Q: What does PBEsol give for a neutral O vacancy (V_O) (3-fold site) in NbK3O8 (I-42m, tetragonal) (24-atom cell, from the pure elements)?
A: The formation energy is 0.00 eV.

Task: estimate the PBE result for As substituting for Se in CdZnSeTe (Pmm2) (1 in 8).
Answer: lattice constant a 4.297 Å, lattice constant b 4.379 Å, lattice constant c 6.264 Å, mean distance from the doped site to its 4 nearest neighbours 2.526 Å and change in volume per atom -0.344 %

Experiment gives Gd (P63/mmc) a saturation moment per atom of 7.56 μB (extrapolated to 0 K).
Q: What does r2SCAN give for hcp Gd (P63/mmc, hexagonal)?
A: The net magnetic moment is 7.93 μB/atom.

Task: estimate the PBEsol result for a sheet of Mo3WTe8.
Answer: highest zone-centre vibration of the computed cell 292.0 cm⁻¹

Task: estimate the AM05 result for Al4AgCo(11-20) surface (R-3m, rhombohedral) (8.3 Å film) (remark: doubtful: it includes the strain energy of another functional's geometry).
Answer: surface energy 1.41 J/m2

Q: What does PBE give for P substituting for C in Ti3AlC2 (P63/mmc) (8.33% P)?
A: The density of states within about 0.4 eV of the Fermi level is 0.354 states/eV per atom.

Q: What does r2SCAN give for C substituting for B (C_B) (site 2 of 3) in TiThB4 (Cmmm, orthorhombic) (3.12% C)?
A: The lattice constant a is 7.561 Å, the lattice constant b is 9.694 Å, the lattice constant c is 3.718 Å, the mean distance from the doped site to its 3 nearest neighbours is 1.879 Å and the change in volume per atom is -0.653 %.

As measured, MnPdGe (P-62m) has a volume of 15.17 Å³/atom (diffraction).
Task: estimate the PBEsol result for MnPdGe (P-62m).
Answer: volume 14.3 Å³/atom